First-principles data

Q: What does mBEEF give for Al4 Ni1 Pt1 Ru2 (P4mm)?
A: The average volume per atom is 12.9 Å^3/atom.

Q: What does SevenNet-l3i5 (machine-learned potential) give for infinite-layer SrCuO2 (P4/mmm) (at 4 GPa)?
A: The average volume per atom is 13.1 Å^3/atom.

Task: estimate the MACE-MPA-0 (machine-learned potential) result for Ag1 Co7 (Fmm2) (+2% biaxial strain in the (001) plane).
Answer: average volume per atom 12.1 Å^3/atom

In experiments on C18H10Br2N2O4 (P21/c) at ambient pressure, the volume is 11.87 Å³/atom (293 K, diffraction).
Q: What does r2SCAN+rVV10 give for C18H10Br2N2O4 (P21/c) (at 1 GPa)?
A: The average volume per atom is 10.3 Å^3/atom.

Task: estimate the HSE06+D3 result for C4H4Cl2 (P-1) (at 3 GPa).
Answer: average volume per atom 11.3 Å^3/atom

In experiments on unstrained K3 Ni1 O2 (P41212), the volume is 21.34 Å³/atom (diffraction).
Task: estimate the PET-OMat-S (machine-learned potential) result for K3 Ni1 O2 (P42/mnm) (-1% biaxial strain in the (110) plane).
Answer: average volume per atom 21.6 Å^3/atom

Q: What does MACE-MPA-0 (machine-learned potential) give for Nb1 O8 Ti2 V1 (P2/m) (+1% biaxial strain in the (001) plane)?
A: The average volume per atom is 11.4 Å^3/atom.

Q: What does PET-OMAD-S (machine-learned potential) give for Ir1 Li1 Sn1 Zr1 (P42/mmc)?
A: The average volume per atom is 16.9 Å^3/atom.